HISS run on Ni3Ga (#139), uniaxially strained by -1.5% along [110] finished: cell volume per atom = 10.9 Å³/atom
GGA-PBEsol run on TaTiV2Pd12 (#139) finished: density of electronic states g(E) within roughly 0.4 eV on either side of the Fermi level = 0.740 states/eV per atom, maximum site-projected spin moment = 1.667 Bohr magnetons
r²SCAN run on CrAu5 (Pm) (remark: doubtful: it includes the strain energy of another functional's geometry) finished: formation energy = -0.03 eV/atom
BEEF-vdW run on Cs2ScAgBr6 (#225) finished: computed min. direct gap = 3.024 eV
PBEsol+D3(BJ) run on C7H3F2N (#11) finished: cell volume per atom = 11.3 Å³/atom [experimental value: volume = 11.80 Å³/atom (172 K, diffraction)]
r²SCAN run on chromium(II) selenide (#194) (remark: doubtful) finished: avg. Fermi velocity v_F = 3.428 10⁵ m/s
HSE12s run on Cs3TaSe3Te (#36) finished: computed min. direct gap = 2.815 eV
r²SCAN run on V5Ru3 (P4/mmm), +2.25% biaxial strain in the (001) plane finished: density of electronic states g(E) within roughly 0.2 eV on either side of the Fermi level = 1.095 states/eV per atom, energy relative to the unstrained structure = 18.63 meV per atom, mean in-plane stress (negative in compression) = 9.921 GPa